{"formula": "Hf3OSi", "sg": "Cmcm", "xc": "MS-B86bl", "remark": "doubtful: it includes the strain energy of another functional's geometry", "E_form [eV atom⁻¹]": -1.36}
{"formula": "C4H8N10O8", "sg": "P-1", "case": "1.5 GPa", "xc": "rVV10", "volume per atom [A^3/atom]": 9.0, "experiment": "C4H8N10O8 (P-1) at ambient pressure: volume 9.79 Å³/atom (296 K, diffraction)"}
{"formula": "Al3Ba2Cd4Mg", "sg": "P-4m2", "xc": "HSE06", "calculated energy band gap [eV]": 0.00}
{"formula": "Ni3Ga", "sg": "I4/mmm", "case": "+1.5% uniaxial strain along [110]", "xc": "HSE06", "average DOS within approximately ±0.2 eV of the Fermi level [states/eV per atom]": 0.453, "mean Fermi velocity ⟨vF⟩ [10⁵ m/s]": 4.713, "energy difference ΔE with respect to the unstrained lattice [meV/atom]": 0.789, "uniaxial stress σ (positive in tension) [GPa]": 1.595}
{"formula": "Co4Ga3Ge", "sg": "R-3m", "xc": "PBEsol", "isotropic aggregate VS [km/s]": 2.791, "Debye temperature (elastic) [K]": 412.6}
{"formula": "C16H22Br6F2As2Sn", "sg": "P-1", "xc": "r²SCAN+D3(BJ)", "CBM effective mass [m₀]": 1.81}
{"formula": "Co3IrNi2Ru2", "sg": "Pmmm", "xc": "r²SCAN+rVV10", "average DOS within approximately ±0.2 eV of the Fermi level [states/eV per atom]": 0.878, "electron spin polarization in an energy window around EF [%]": 12.21, "largest on-site spin moment [μ_B]": 1.934}
{"formula": "YLa2O4Cl", "sg": "P4/mmm", "xc": "HSE06", "volume per atom [A^3/atom]": 18.4}
{"formula": "K3Rb3H4F2", "sg": "C2", "xc": "vdW-DF2", "calculated energy band gap [eV]": 3.48}
{"formula": "As2SiSn", "sg": "I-42d", "xc": "LDA", "average DOS within approximately ±0.2 eV of the Fermi level [states/eV per atom]": 0.141}
{"formula": "C6H6BrN", "sg": "P21/m", "case": "1.5 GPa", "xc": "RS-DDH", "calculated direct band gap [eV]": 6.030}
{"formula": "fcc Pt", "case": "[001] axis strained by -3.6%, remaining dimensions unchanged", "xc": "PBEsol", "average DOS within approximately ±0.2 eV of the Fermi level [states/eV per atom]": 1.712, "mean Fermi velocity ⟨vF⟩ [10⁵ m/s]": 4.429, "energy difference ΔE with respect to the unstrained lattice [meV/atom]": 22.59, "uniaxial stress σ (positive in tension) [GPa]": -14.23}